Te₃As₄ [R3̄m]; r2SCAN+D4 (remark: doubtful: the average over energy may be far from the value at the Fermi level itself, and can even change the other way); DOS within ~0.2 eV of E_F: 0.095 states/eV per atom
Ti₂WAl₂ [C2/m]; DFT-LDA; DOS within ~0.2 eV of E_F: 0.717 states/eV per atom
Au₂CuGa [P4/mmm]; mBEEF; DOS within ~0.2 eV of E_F: 0.275 states/eV per atom; average Fermi velocity: 11.25 10⁵ m/s
rhombohedral P, -1% (0001) biaxial strain; r2SCAN+rVV10; DOS within ~0.2 eV of E_F: 0.157 states/eV per atom; average Fermi velocity: 6.707 10⁵ m/s; total energy per atom referenced to zero strain: 2.452 meV/atom; average of the two in-plane principal stresses (tension taken as positive): -2.288 GPa
IrCuNi2Al4 [R-3m]; HISS+SOC; DOS within ~0.2 eV of E_F: 0.194 states/eV per atom
SbTeSe₃ [P2₁/m]; r2SCAN+D4; DOS within ~0.2 eV of E_F: 0.401 states/eV per atom
IrCo₅Ag₂ [Amm2], +1% [001] uniaxial strain; DFT (PBEsol); DOS within ~0.2 eV of E_F: 1.188 states/eV per atom; degree of spin polarisation around E_F: -65.95 %; highest spin magnetic moment among all atomic sites: 1.857 μ_B; total energy per atom referenced to zero strain: 0.606 meV/atom; tension-positive uniaxial stress: 1.406 GPa
Ti₃Ni [I4/mmm]; DFT (PBEsol); DOS within ~0.2 eV of E_F: 1.460 states/eV per atom
Mg₄RhPd₂Ag [R3̄m], -1.5% (112̄0) biaxial strain; r2SCAN meta-GGA; DOS within ~0.2 eV of E_F: 0.395 states/eV per atom; total energy per atom referenced to zero strain: 4.106 meV/atom; average of the two in-plane principal stresses (tension taken as positive): -2.805 GPa
In₃Ga₂P₂Bi₃ [R3m], using the In₃Ga₂P₂Sb₃ cell parameters; HSE06 hybrid DFT; DOS within ~0.2 eV of E_F: 0.088 states/eV per atom
In₂CuTiS₄ [Amm2], using the In₂CuMnS₄ cell parameters; DFT-LDA; DOS within ~0.2 eV of E_F: 0.580 states/eV per atom; highest spin magnetic moment among all atomic sites: 0.001 μ_B
MnTe [P63/mmc]; TM (remark: not the ground state); DOS within ~0.2 eV of E_F: 0.639 states/eV per atom; average Fermi velocity: 4.387 10⁵ m/s; degree of spin polarisation around E_F: -6.71 %; highest spin magnetic moment among all atomic sites: 3.830 μ_B; vs measured: ordered moment 4.62 μB (for Mn, at 2 K, by neutron diffraction, on a single crystal)
B1 NpTe; TASK; DOS within ~0.2 eV of E_F: 2.210 states/eV per atom; average Fermi velocity: 0.981 10⁵ m/s; degree of spin polarisation around E_F: 91.69 %; highest spin magnetic moment among all atomic sites: 4.433 μ_B
Re4FeAl5 [P4/mmm]; HSE06 hybrid DFT; DOS within ~0.2 eV of E_F: 0.670 states/eV per atom
Ca₃Ag₂Sn [P4/mmm], using the Ca₃Ag₂Ga cell parameters; HISS; DOS within ~0.2 eV of E_F: 0.384 states/eV per atom
Ce₂GaAl₄Si [Amm2]; LAK; DOS within ~0.2 eV of E_F: 1.141 states/eV per atom
MoPt₅ [P4/mmm], using the CrPt₅ cell parameters; MS1; DOS within ~0.2 eV of E_F: 1.075 states/eV per atom
zincblende WN; LAK; DOS within ~0.2 eV of E_F: 0.909 states/eV per atom; average Fermi velocity: 4.675 10⁵ m/s
Yb2Sc2O [P4/mmm], at 8 GPa; HSE06 hybrid DFT; DOS within ~0.2 eV of E_F: 0.734 states/eV per atom
Hf3IrPdIn3 [P-6]; LDA (VWN); DOS within ~0.2 eV of E_F: 0.410 states/eV per atom
NbRuCoPt [Pmmm]; WC; DOS within ~0.2 eV of E_F: 0.696 states/eV per atom; average Fermi velocity: 3.924 10⁵ m/s
PuPd₃C [Pm3̄m]; HSE06 hybrid DFT; DOS within ~0.2 eV of E_F: 1.106 states/eV per atom; degree of spin polarisation around E_F: 58.31 %; highest spin magnetic moment among all atomic sites: 4.889 μ_B
IrNiSi₄ [R3̄m], -0.8% [0001] uniaxial strain; DFT (PBEsol); DOS within ~0.2 eV of E_F: 0.230 states/eV per atom; total energy per atom referenced to zero strain: 0.640 meV/atom; tension-positive uniaxial stress: -1.705 GPa
Mo₃Ru₃Ga₂ [R3m], +1% (0001) biaxial strain; r2SCAN meta-GGA; DOS within ~0.2 eV of E_F: 0.339 states/eV per atom; total energy per atom referenced to zero strain: 3.743 meV/atom; average of the two in-plane principal stresses (tension taken as positive): 4.121 GPa